Calculated properties

Crystal	Space group	Case	expt.	Method	Remark	Result
cubic Cr4SnS8	F-43m	parallel spins	-	PBEsol	-	maximum atom-resolved spin moment 2.776 μ_B; N(E) within ~0.4 eV of E_F 0.316 states/eV per atom; spin polarisation in the vicinity of the Fermi level 67.12 %
orthorhombic copper(II) tantalate	Cmmm	-	-	r2SCAN	-	maximum atom-resolved spin moment 0.688 μ_B
Mo2Re2S3Te5	P3m1	-	-	HSE03	-	maximum atom-resolved spin moment 0.819 μ_B
ferric chloride	-	sheet	-	PBEsol	not the ground state	maximum atom-resolved spin moment 3.799 μ_B
V2AgO6	P-1	at 8 GPa	-	HSE06	doubtful: the run may have ended in a false, metastable or unconverged electronic or spin state	maximum atom-resolved spin moment 0.055 μ_B
monoclinic KTiSe2	C2/c	-	-	LAK	-	maximum atom-resolved spin moment 0.886 μ_B
monoclinic AgNiI4	C2	+4.5% [010]/[100] shear strain	-	PBEsol	-	maximum atom-resolved spin moment 1.110 μ_B; energy relative to the unstrained structure 1.416 meV per atom; tangential stress 0.299 GPa
tetragonal CsNaMnCl4Br2	I-4m2	-	-	revTPSS	-	maximum atom-resolved spin moment 2.935 μ_B
monoclinic Mg4MnCd3S4Te4	Cm	+1.5% uniaxial deformation along [010]	-	AM05	-	maximum atom-resolved spin moment 4.434 μ_B
rhombohedral FrCrS2	R-3m	parallel spins	-	TASK	-	maximum atom-resolved spin moment 3.399 μ_B
monoclinic MnHgBr2	C2/m	-	-	PBEsol+U	-	maximum atom-resolved spin moment 4.714 μ_B
tetragonal MgPt2Ni	P4/mmm	opposite spins on successive (001) layers	-	PBEsol	doubtful	maximum atom-resolved spin moment 0.494 μ_B
cubic La2FeTiSe6	Fm-3m	-	-	PBEsol	doubtful	maximum atom-resolved spin moment 1.936 μ_B
triclinic CuMnO2	P-1	biaxial ε_∥ = +1%, (001) plane	unstrained CuMnO2 (triclinic low-temperature crednerite (C-1 setting), P-1): ordered moment 3.03 μB (for Mn, 4 K, neutron powder diffraction)	PBEsol	-	maximum atom-resolved spin moment 3.492 μ_B; energy relative to the unstrained structure 1.010 meV per atom; avg. in-plane stress (+ = tension) 1.734 GPa
monoclinic BaMnSb2O8	C2/m	parallel spins	-	PBE0-1/3	-	maximum atom-resolved spin moment 2.993 μ_B
rhombohedral Cr3GaHfSe8	R3m	moments aligned ↑↑↓	-	MGGAC	-	maximum atom-resolved spin moment 2.998 μ_B